First-principles data

Within WC, CdTe is found to have a calculated min. direct gap of 0.538 eV. When it is measured, the band gap is 1.45 eV (cubic).

Hf3Si4C7 [R3m] was studied in DFT (r2SCAN), where its calculated min. direct gap equals 1.322 eV.

CaTlO6I [P312] was studied in CAM-B3LYP, where its calculated min. direct gap equals 6.378 eV.

Within r2SCAN+D3(BJ), Rb2SnTeO6 [R3] (same cell size and shape as K2SnTeO6) is found to have a calculated min. direct gap of 3.612 eV.

BiMoN3 [Pmc2_1] was studied in r2SCAN-L, where its calculated min. direct gap equals 1.071 eV.

Within r2SCAN+rVV10, GeBi2Te4 [R-3m] (-3.6% uniaxial strain along [1-100], other dimensions held) is found to have a calculated min. direct gap of 0.662 eV. As measured, unstrained GeBi2Te4 (R-3m) has a band gap of 0.18 eV.

Within DFT-PBEsol, ordered Ga0.75Al0.25P [P3m1] (same cell size and shape as Ga3AlAs4) is found to have a calculated min. direct gap of 0.979 eV.

ZnIn6SnN8 [P-42m] was studied in HISS, where its calculated min. direct gap equals 1.096 eV.

TlCu3S2 [P-3m1] (same cell size and shape as KCu3S2) was studied in DSH, where its calculated min. direct gap equals 2.443 eV.

Within r2SCAN+D3(BJ), γ-InSe [R3m] is found to have a calculated min. direct gap of 0.820 eV. Experiment gives it a smallest direct gap of 1.35 eV (rhombohedral).

Within PBEsol+D3, BeSe [P4/nmm] (+1% uniaxial strain along [100]) is found to have a calculated min. direct gap of 4.001 eV. Measurements on unstrained BeSe (zincblende, F-43m) find a smallest direct gap of 5.5 eV (direct gap at zone centre).

Within evGW@r2SCAN, MgZn2O3 [I4/mmm] is found to have a calculated min. direct gap of 5.284 eV. In experiments on MgZn2O3 (alloy, P63mc), the band gap is 3.99 eV (film, optical transmission).